Computed values

Within r²SCAN, neutral antisite cobalt on the aluminum sublattice in monoclinic cobalt aluminide (CoAl) in C2/m, monoclinic (36 atoms/cell) is found to have an electronic density of states near the Fermi level (within about 0.4 eV) of 0.606 states/eV per atom, a spin polarisation of the electronic states near the Fermi level of -33.47 %, a total magnetic moment per cell of 17.72 μ_B and a maximum local spin moment of 1.990 μ_B.

Within GGA-PBE, trigonal Hf2TiNb3N6 in P3m1, trigonal is found to have an electronic density of states near the Fermi level (within about 0.4 eV) of 0.325 states/eV per atom.

tetragonal Pd5TlAs in P4/mmm, tetragonal was studied in DFT-LDA, where its electronic density of states near the Fermi level (within about 0.4 eV) equals 0.234 states/eV per atom.

trigonal AgCuAl in P3m1, trigonal was studied in optB88-vdW (remark: doubtful: the k-mesh, or the interpolation on it, may be too coarse), where its electronic density of states near the Fermi level (within about 0.4 eV) equals 0.299 states/eV per atom.

Within revPBE, Ru substituting for Fe (next to 4 Co and 8 Ni) in Fe2Co3Ni3 in P4mm (25% Ru) is found to have an electronic density of states near the Fermi level (within about 0.4 eV) of 1.018 states/eV per atom, a spin polarisation of the electronic states near the Fermi level of -31.83 %, a total magnetic moment per cell of 21.48 μ_B and a maximum local spin moment of 2.859 μ_B.

Within r²SCAN, rock-salt zirconium nitride is found to have an electronic density of states near the Fermi level (within about 0.4 eV) of 0.314 states/eV per atom.

Within r²SCAN, hexagonal CrNbS4 in P-6m2, hexagonal (remark: doubtful: a missing or small moment may come from starting with too little spin, or none) is found to have an electronic density of states near the Fermi level (within about 0.4 eV) of 0.469 states/eV per atom.

Within GGA-PBE, a neutral boron vacancy defect (site 2 of 2) in orthorhombic TaAlB4 in Pmmm, orthorhombic (24 atoms/cell) is found to have an electronic density of states near the Fermi level (within about 0.4 eV) of 0.181 states/eV per atom.

rhombohedral lanthanum ferrite (LaFeO3) in R-3c, rhombohedral was studied in GGA-PBEsol, where its electronic density of states near the Fermi level (within about 0.4 eV) equals 0.500 states/eV per atom, its spin polarisation of the electronic states near the Fermi level equals -59.00 % and its maximum local spin moment equals 2.532 μ_B. When LaFeO3 (orthorhombic perovskite, Pnma) is measured, the ordered moment is 3.9 μB (for Fe).

Within GGA-PBE, monoclinic HfTiIr2Si4 in Pm, monoclinic is found to have an electronic density of states near the Fermi level (within about 0.4 eV) of 0.499 states/eV per atom.

Within WC, monoclinic Ta3TiC4 in C2/m, monoclinic is found to have an electronic density of states near the Fermi level (within about 0.4 eV) of 0.311 states/eV per atom.

Hafnium at the tantalum position in rhombohedral ZrTaC2 in R-3m, rhombohedral (1 out of 7) was studied in GGA-PBE, where its electronic density of states near the Fermi level (within about 0.4 eV) equals 0.261 states/eV per atom.

orthorhombic Sc2Pt in Pnma, orthorhombic was studied in revPBE, where its electronic density of states near the Fermi level (within about 0.4 eV) equals 1.012 states/eV per atom.

Within GGA-PBE, orthorhombic Ta3Zr3Sn2 in Pmm2, orthorhombic is found to have an electronic density of states near the Fermi level (within about 0.4 eV) of 1.215 states/eV per atom.

Cr substituting for Fe in LiFeP in P4/nmm (12.5% Cr) was studied in GGA-PBEsol, where its electronic density of states near the Fermi level (within about 0.4 eV) equals 0.567 states/eV per atom, its spin polarisation of the electronic states near the Fermi level equals -16.33 %, its total magnetic moment per cell equals 2.458 μ_B and its maximum local spin moment equals 0.902 μ_B.

A neutral silicon vacancy defect (site 2 of 4) in trigonal Si2CGe in P3m1, trigonal (32 atoms/cell) was studied in GGA-PBEsol, where its electronic density of states near the Fermi level (within about 0.4 eV) equals 0.172 states/eV per atom.

Within LAK, selenium at the nitrogen position (next to 4 Hf and 2 Nb) in cubic Hf3NbN4 in Pm-3m, cubic (x_Se = 12.5%) is found to have an electronic density of states near the Fermi level (within about 0.4 eV) of 0.413 states/eV per atom.

LuB6 in Pm-3m was studied in GGA-PBEsol, where its electronic density of states near the Fermi level (within about 0.4 eV) equals 0.117 states/eV per atom.

Within revPBE+D3(BJ)+SOC, cadmium at the magnesium position (site 3 of 3) in monoclinic Mg5Al3 in C2, monoclinic (x_Cd = 20%) is found to have an electronic density of states near the Fermi level (within about 0.4 eV) of 0.402 states/eV per atom.

orthorhombic zirconium diphosphide (ZrP2) in Pnma, orthorhombic was studied in GGA-PBEsol, where its electronic density of states near the Fermi level (within about 0.4 eV) equals 0.184 states/eV per atom.

orthorhombic Y2Re4SiGeC2 in Amm2, orthorhombic was studied in TPSS, where its electronic density of states near the Fermi level (within about 0.4 eV) equals 0.506 states/eV per atom.

Within GGA-PBEsol, a neutral Gd vacancy in GdScFe4 in F-43m (24-atom cell) (remark: not the ground state) is found to have an electronic density of states near the Fermi level (within about 0.4 eV) of 1.128 states/eV per atom, a spin polarisation of the electronic states near the Fermi level of -22.74 %, a total magnetic moment per cell of 44.27 μ_B and a maximum local spin moment of 6.642 μ_B.

Within r²SCAN, a neutral Sc-on-Ru antisite in ScRuP in P-62m (27-atom cell) is found to have an electronic density of states near the Fermi level (within about 0.4 eV) of 0.367 states/eV per atom.

Hf2SSe2Te in P3m1 (under +1.2% of biaxial strain in the (0001) plane (on the ordered crystal's own axes)) was studied in GGA-PBEsol, where its electronic density of states near the Fermi level (within about 0.4 eV) equals 0.171 states/eV per atom.